Computed values

formula  symmetry  system  functional  remark  result  measured
rhombohedral Sc4Te3  R-3m  -  PBEsol  -  density 5.336 g/cm³; mean distance to the nearest neighbour 2.877 Å; lattice constant a 3.934 Å; lattice constant c 39.19 Å  -
hexagonal Al2NP  P-6m2  -  PBE+D3(BJ)  -  density 2.136 g/cm³; mean distance to the nearest neighbour 2.081 Å; lattice constant a 3.604 Å; lattice constant c 6.838 Å; mean distance from the Al site to its 3 nearest neighbours 2.081 Å  -
PbTiO3  P4mm  -  PBEsol  -  density 8.041 g/cm³; mean distance to the nearest neighbour 1.998 Å; lattice constant a 3.873 Å  density 7.9 g/cm³ (single crystal), a = 3.902, c = 4.156 Å (tetragonal perovskite, single crystal, 298 K, neutron diffraction)
tetragonal Ba2ZrSi2O8  P4bm  -  PBE  -  density 4.436 g/cm³; mean distance to the nearest neighbour 1.836 Å; lattice constant a 8.841 Å; lattice constant c 5.267 Å; mean distance from the Zr site to its first shell of neighbours 1.861 Å  -
tetragonal SnBi2Te4  I-4m2  -  PBE  -  density 6.903 g/cm³; mean distance to the nearest neighbour 3.148 Å; lattice constant a 6.327 Å; lattice constant c 12.58 Å; mean distance from the Sn site to its 6 nearest neighbours 3.159 Å  SnBi2Te4 (trigonal, R-3m): density 7.49 g/cm³ (calculated from lattice parameters)
tetragonal Zn4HgS5  I-4m2  -  PBE  -  density 4.827 g/cm³; mean distance to the nearest neighbour 2.385 Å; lattice constant a 3.910 Å; lattice constant c 28.01 Å; mean distance from the Zn site to its 4 nearest neighbours 2.366 Å  -
CdMg3O4  P3m1  -  PBE  -  density 3.887 g/cm³; mean distance to the nearest neighbour 2.013 Å; lattice constant a 3.367 Å; lattice constant c 10.85 Å; mean distance from the Mg site to its 4 nearest neighbours 2.014 Å  -
orthorhombic Ag4Ga7Al  Amm2  -  PBEsol  -  density 6.938 g/cm³; mean distance to the nearest neighbour 2.630 Å; lattice constant a 4.256 Å; lattice constant b 8.469 Å; mean distance from the Ag site to its 8 nearest neighbours 2.642 Å  -
monoclinic Pb3Sn  C2/m  -  PBEsol  -  density 10.52 g/cm³; mean distance to the nearest neighbour 3.368 Å; lattice constant a 5.941 Å; lattice constant b 3.538 Å; lattice constant c 11.39 Å; β of the conventional cell 102.7 °  -
trigonal WSiC2  P3m1  -  PBEsol  -  density 8.536 g/cm³; mean distance to the nearest neighbour 1.934 Å; lattice constant a 3.093 Å; lattice constant c 11.08 Å; mean distance from the W site to its 4 nearest neighbours 2.036 Å  -
KTiHf2O6  Amm2  -  r²SCAN  -  density 6.585 g/cm³; mean distance to the nearest neighbour 2.052 Å; lattice constant a 8.166 Å; lattice constant b 5.649 Å; lattice constant c 5.903 Å; mean distance from the Ti site to its 11 nearest neighbours 2.685 Å  -
orthorhombic Sc3InN4  Fmmm  -  PBEsol  -  density 5.491 g/cm³; mean distance to the nearest neighbour 2.229 Å; lattice constant a 6.369 Å; lattice constant b 9.079 Å; lattice constant c 12.79 Å  -
CoGe  P63/mmc  -  PBEsol  -  density 8.275 g/cm³; mean distance to the nearest neighbour 2.370 Å; lattice constant a 3.475 Å; lattice constant c 5.048 Å; shortest distance from Co to another atom 2.370 Å  CoGe (Ni3Sn4 type, C2/m): density 8.24 g/cm³ (pycnometric)
rhombohedral BVGe2  R3m  -  PBE  not the ground state  density 4.898 g/cm³; mean distance to the nearest neighbour 2.195 Å; lattice constant a 3.476 Å; lattice constant c 20.12 Å; mean distance from the Ge site to its first shell of neighbours 2.173 Å  -
Cs2GeI6  Fm-3m  -2.4% uniaxial strain along [110]  PBEsol  -  density 5.054 g/cm³; mean distance to the nearest neighbour 3.018 Å; shortest distance from Ge to its first shell of neighbours 2.761 Å; longest distance from Ge to its first shell of neighbours 2.772 Å  -
As2Sb2S3Te3  Cm  -  PBE+D3(BJ)  -  density 5.730 g/cm³; mean distance to the nearest neighbour 2.683 Å; lattice constant a 19.07 Å; lattice constant b 3.944 Å; lattice constant c 6.794 Å; β of the conventional cell 98.28 °  -
trigonal InGaN2  P3m1  -  PBEsol  -  density 6.606 g/cm³; mean distance to the nearest neighbour 1.993 Å; lattice constant a 3.351 Å; lattice constant c 5.493 Å; mean distance from the Ga site to its first shell of neighbours 1.926 Å  -
NiAs-type PtBi  -  -  r²SCAN  -  density 14.56 g/cm³; mean distance to the nearest neighbour 2.828 Å; lattice constant a 4.383 Å; lattice constant c 5.542 Å; mean distance from the Bi site to its 6 nearest neighbours 2.885 Å  a = 4.315, c = 5.49 Å (NiAs type, powder, 298 K, X-ray diffraction)
tetragonal Ca2FeNbO6  P4/mmm  -  PBEsol  -  density 4.671 g/cm³; mean distance to the nearest neighbour 2.041 Å; lattice constant a 3.879 Å; lattice constant c 7.677 Å; mean distance from the Ca site to its 12 nearest neighbours 2.744 Å  -
cubic MgNiSc4O8  F-43m  -  PBEsol  -  density 3.942 g/cm³; mean distance to the nearest neighbour 2.033 Å; lattice constant a 8.700 Å; mean distance from the Sc site to its 6 nearest neighbours 2.105 Å  -
Ta2O5  Pbam  -  LDA  -  density 6.404 g/cm³; mean distance to the nearest neighbour 1.842 Å; lattice constant a 5.606 Å; lattice constant b 11.64 Å; lattice constant c 3.511 Å; shortest distance from Ta to another atom 1.801 Å  Ta2O5 (phase not stated): density 8.2 g/cm³ (given as specific gravity)
WC-type TaC  -  -  LDA  -  density 14.44 g/cm³; mean distance to the nearest neighbour 2.242 Å; lattice constant a 3.003 Å; lattice constant c 2.842 Å; shortest distance from Ta to another atom 2.242 Å  TaC (NaCl type, Fm-3m): density 14.5 g/cm³ (X-ray density)
Ca3Zr3In2C2  P-4m2  -  r²SCAN  -  density 4.995 g/cm³; mean distance to the nearest neighbour 2.536 Å; lattice constant a 4.734 Å; lattice constant c 9.607 Å; mean distance from the Ca site to its 2 nearest neighbours 2.453 Å  -
LaOI  P4/nmm  -  PBEsol  -  density 6.018 g/cm³; mean distance to the nearest neighbour 2.731 Å; lattice constant a 4.112 Å; lattice constant c 9.198 Å; mean distance from the I site to its 13 nearest neighbours 3.780 Å  a = 4.144, c = 9.126 Å